First-principles data

Compound & Space group & Case & Functional & Remark & Calculated electronic band gap [eV] & measured \\
\hline
ordered ZrBr$_{1.5}$Cl$_{2.5}$ & P1 & -2% (001) biaxial strain & HSE06 & - & 4.2 & - \\
SrIBr & P4/nmm & 1 GPa & PBE+D3 & - & 3.1 & SrIBr (Pnma) at ambient pressure: optical gap 5.7 eV (78 K) \\
KNaGeF$_6$ & F$\bar{4}$3m & - & HSE06@PBE & - & 8.0 & - \\
WCrO$_6$ & - & 2D sheet, both in-plane lattice constants changed by +3% & LDA & - & 0.7 & - \\
AlBN$_2$ & P$\bar{6}$m2 & - & SCAN & - & 2.7 & - \\
α-Si$_3$N$_4$ & - & +1% (0001) biaxial strain & LAK & - & 5.5 & unstrained Si3N4 (P31c): optical gap 5.6 eV (powder, diffuse reflectance edge) \\
ordered PbS$_{0.25}$Se$_{0.5}$Te$_{0.25}$ & Pmm2 & -1.5% (001) biaxial strain & HSEsol & - & 0.5 & - \\
AuCo$_3$Sn$_4$ & C2/m & - & PBEsol & - & 0.0 & - \\
rhombohedral B$_4$C & - & - & r2SCAN+SOC & - & 1.8 & band gap 2.0 eV (icosahedral) \\
GeSi$_2$N$_4$ & Pm & -1.6% uniaxial deformation along [001] & HSE06@PBE & - & 5.2 & - \\
ordered WS$_{0.5}$Se$_{1.5}$ & P3m1 & - & PBE0@PBE & - & 1.7 & - \\
Ga$_2$O$_3$ & C2/m & constrained to the Al$_2$O$_3$ lattice & PBEsol & - & 3.1 & unstrained Ga2O3 (β, C2/m): band gap 4.6 eV \\
ordered HfS$_{0.75}$Te$_{0.75}$Se$_{0.5}$ & - & 2D sheet, both in-plane lattice constants changed by -2% & HSE06 & doubtful: the step to a band edge, which was taken from another method's bands, may not hold here & 0.0 & - \\
MgS & F-43m & - & PBE+D3(BJ) & - & 3.6 & - \\
ordered Sn$_{0.25}$Si$_{0.25}$Ge$_{0.5}$ & P3m1 & - & WC & - & 0.0 & - \\
CoNi$_4$Cu$_5$ & P$\bar{6}$m2 & -2.25% (0001) biaxial strain & PBE & doubtful & 0.0 & - \\
NaLiSbNbS$_6$ & R3 & +3% uniaxial deformation along [0001] & HSE06@PBE & - & 1.3 & - \\
SrNb$_2$O$_6$ & P4/mmm & - & r2SCAN & - & 2.0 & SrNb2O6 (P21/c): band gap 4.18 eV (powder, UV-vis diffuse reflectance absorption edge) \\
galena (PbS) & Fm$\bar{3}$m & +1.5% uniaxial deformation along [110] & GW (G0W0@LDA) & - & 0.8 & unstrained PbS (galena, Fm-3m): band gap 0.4 eV \\
CaIn$_2$Si$_2$ & P4mm & +1% uniaxial deformation along [001] & PBE+D4 & - & 0.0 & - \\
GaSiGe2 & P2 & - & r2SCAN & - & 0.0 & - \\
half-Heusler TiCoAs & - & 5 GPa & PBE & - & 1.4 & - \\
ordered Ge$_{0.5}$Sn$_{0.5}$SSe & P3m1 & - & r2SCAN+D3(BJ) & - & 0.3 & - \\
InAlSb2 & P3m1 & - & r2SCAN & - & 0.8 & - \\
AgCuCl$_2$ & P3m1 & (0001)-plane biaxial strain: +3.6%, cell clamped out of plane & HSE06 & - & 2.1 & - \\
Y$_3$AlN$_4$ & P3m1 & constrained to the In$_3$AlN$_4$ lattice & HSEsol & - & 3.1 & - \\
Mg$_2$WB$_6$ & P6/mmm & +1% (0001) biaxial strain & PBEsol & - & 0.0 & - \\
AgBaGaF$_6$ & P312 & - & PBE0@PBE & - & 5.5 & - \\
Li$_2$Si$_2$O$_5$ & I4$_1$/a & - & PBE & - & 4.3 & - \\
rhombohedral KNbO3 & R3m & -2.4% uniaxial strain along [11-20] & GW (G0W0@PBE) & - & 3.2 & - \\
Ir$_5$Ni$_3$Ge$_4$ & Pmm2 & 6 GPa & revPBE & - & 0.0 & - \\
zinc-blende AlAs & F-43m & -1.2% uniaxial strain along [001] & PBE0@PBE & - & 2.7 & unstrained AlAs (zinc blende, F-43m): band gap 2.2 eV (300 K) \\